Simulation summary

| Compound | Space group | System | measured | Method | Cell volume per atom [Å³ per atom] |
|---|---|---|---|---|---|
| Cu3Co | Pm-3m | - | - | EAM (force field) | 11.6 |
| Rb2TeO3 (rubidium tellurite) | P321 | - | Rb2TeO3 (C2/m): volume = 22.73 Å³/atom (diffraction) | MACE-MPA-0 (machine-learned potential) | 24.5 |
| Cu2ScAlSe4 | I-42m | +0.5% biaxial strain in the (001) plane | - | r2SCAN+D3(BJ)+SOC | 22.5 |
| In2Al2NAs3 | P-4m2 | - | - | DFT (PBEsol) | 22.0 |
| SrMg5Sb4 | P-3m1 | - | - | DFT (r2SCAN) | 28.3 |
| In4SbP3 | Pm-3m | - | - | PET-OMAD-S (machine-learned potential) | 22.4 |
| HfRh2Ni | P4/mmm | - | - | hybrid DFT (HSE06) | 14.2 |
| WSiO4 | I4_1md | - | - | DFT (r2SCAN) | 9.4 |
| AsSCl | P2_1/m | - | - | rVV10 | 23.7 |
| hexagonal Gd2O3 | P-3m1 | -2.4% biaxial strain in the (10-10) plane | unstrained Gd2O3 (Ia-3): volume = 15.70 Å³/atom (diffraction) | DFT (PBEsol) | 13.6 |
| Pb6SSe5 | C2/m | -1% biaxial strain in the (100) plane | - | HISS | 28.3 |
| K4H2ClBr | P2/m | at 6 GPa | - | LAK | 22.3 |
| MnCo2Ge | Fm-3m | - | - | DFT (r2SCAN) | 11.5 |
| CsRb2InBr3Cl | Pm | - | - | r2SCAN+rVV10 | 39.5 |
| CaO2 | C2/c | - | - | hybrid DFT (HSE06) | 12.7 |
| Ti3Pt | Pm-3n | - | volume = 15.91 Å³/atom (diffraction) | DFT (r2SCAN) | 15.8 |
| TaPtCuAl | F-43m | - | - | DFT (r2SCAN) | 15.0 |
| Zr2AuZn | P4/mmm | - | - | DFT (PBEsol) | 18.4 |
| NbPt | P2/m | - | - | DFT (r2SCAN) | 16.2 |
| TiNb2TaC4 | Pmmm | - | - | r2SCAN+D3(BJ)-ATM | 10.9 |
| RhBiSe | P2_13 | - | - | PET-OMat-S+D3(BJ) (machine-learned potential) | 20.9 |
| Ge2N2O | Imm2 | ε_biax = +1.6% in the (001) plane | unstrained Ge2N2O (Cmc21): volume = 13.68 Å³/atom (diffraction) | DFT (PBEsol) | 14.1 |
| BaIr3B2 | P6/mmm | - | - | DFT (PBEsol) | 14.0 |
| Cs2Sn2Br5Cl | Pmc21 | - | - | DFT (PBEsol) | 35.1 |